| Compound | Symmetry | System | Functional | Remark | Result | measured |
|---|---|---|---|---|---|---|
| monoclinic Cd4HgZnTe6 | Cm, no. 8 | Zn_{Te}^0 (site 5 of 6), 36-atom supercell, elemental reference states | r²SCAN+D3(BJ)-ATM | - | defect formation enthalpy ΔH_f 2.80 eV | - |
| monoclinic K2PbSeTe | P2_1/m, no. 11 | - | evGW0@PBEsol | - | theoretical band gap 1.99 eV | - |
| hexagonal Mg2Rh | P-62m, no. 189 | - | HSE06 | - | density of electronic states g(E) within roughly 0.4 eV on either side of the Fermi level 0.256 states/eV per atom | - |
| trigonal In3Al2GaAs3Sb3 | P31m, no. 157 | - | HSE06 | - | theoretical band gap 0.60 eV | - |
| monoclinic Pd3NiSi3Ge | Pm, no. 6 | - | PET-OMat-S (machine-learned potential) | - | B_0 140 GPa | - |
| trigonal Sr2Ag6Sn (11-20) surface | P-3m1, no. 164 | 11.9 Å thin film | r2SCAN | - | WF 3.67 eV | - |
| SrPd2SnP | Fmm2 | - | PET-MAD-S 1.6 (machine-learned potential) | - | volume 20.8 Å³/atom | - |
| CaFeO2Cl | C2/m | (100) surface, 9.4 Å film | r2SCAN | not the ground state | net spin moment 0.80 μB per atom | - |
| rhombohedral Sc4NiCu2Ga (11-20) surface | R-3m, no. 166 | 4.5 Å thin film | PBEsol | - | specific surface energy 1.38 J/m^2 | - |
| monoclinic Nb2TiC3 | C2/m, no. 12 | - | PBEsol | - | density of electronic states g(E) within roughly 0.4 eV on either side of the Fermi level 0.336 states/eV per atom | - |
| hexagonal Y2RuIn3 (10-10) surface | P6_3/mmc, no. 194 | 15.0 Å thin film | HSE06 | - | WF 3.41 eV | - |
| monoclinic HfSn2GeO8 | Cm, no. 8 | Hf_{i}^0, 36-atom supercell, elemental reference states | r²SCAN+rVV10 | doubtful: it includes the strain energy of another functional's geometry | defect formation enthalpy ΔH_f -4.47 eV | - |
| monoclinic ZnCoTe2O6 | P2_1/c, no. 14 | - | HSE06 | - | theoretical band gap 3.84 eV | - |
| monoclinic B4P2AsSb (010) surface | Cm, no. 8 | 6.7 Å thin film | HSE03 | - | IP 5.73 eV | - |
| orthorhombic Mn2PtNi9 | Cmmm, no. 65 | V_{Ni}^0 (site 4 of 4), calculated in a cell of 24 atoms | PBEsol | - | density of electronic states g(E) within roughly 0.4 eV on either side of the Fermi level 1.349 states/eV per atom; spin polarization near E_F -12.47 %; cell spin magnetic moment 22.52 μ_B; maximum local spin moment 3.277 μ_B | - |
| trigonal BaRhO6I (11-20) surface | P312, no. 149 | 7.9 Å thin film | mBEEF | - | IP 5.91 eV | - |
| defect chalcopyrite MnGa2S4 | - | Sn_{Ga} (site 1 of 2), 1 of 10 replaced | r2SCAN | - | theoretical largest eigenvalue gap in the neighborhood of the Fermi level 1.029 eV; theoretical E_gap (HOMO-LUMO) 0.589 eV | undoped MnGa2S4 (I-4): band gap = 3.75 eV (single crystal, along c, spectroscopic ellipsometry) |
| monoclinic ordered In0.25Al0.75P0.75As0.25 | Pm, no. 6 | - | evGW0@PBEsol | - | theoretical band gap 2.36 eV | - |
| trigonal Mg6IrBi2 | P31m, no. 157 | Bi_{Mg}^0 (9-fold site), calculated in a cell of 27 atoms | mBEEF | - | density of electronic states g(E) within roughly 0.4 eV on either side of the Fermi level 0.303 states/eV per atom | - |
| Mg3SSe2 | Immm | - | HISS | - | theoretical band gap 3.41 eV | - |
| rhombohedral Cs3RhF6 | R-3, no. 148 | Rb_{Cs} (site 1 of 2), 1 of 9 replaced | SOGGA11 | doubtful: this method may have relaxed the cell to another structure than the given one | substitutional energy -0.17 eV | - |
| Co4Ga3Ge | P4/mmm | (110) surface, 8.0 Å film | HSE06 | doubtful: it includes the strain energy of another functional's geometry | specific surface energy 0.98 J/m^2 | - |
| orthorhombic Rb2CoS2 | Ibam, no. 72 | Cs_{Rb}, 1 of 12 replaced | PBEsol+DMFT | not the ground state | maximum PM-phase persistent d-shell moment 2.829 μ_B; largest instantaneous d-shell magnetic moment 2.865 μ_B | - |
| orthorhombic Pd2NiTe2 (110) surface | Ibam, no. 72 | 10.9 Å thin film | r2SCAN | - | density of electronic states g(E) within roughly 0.2 eV on either side of the Fermi level 0.570 states/eV per atom | - |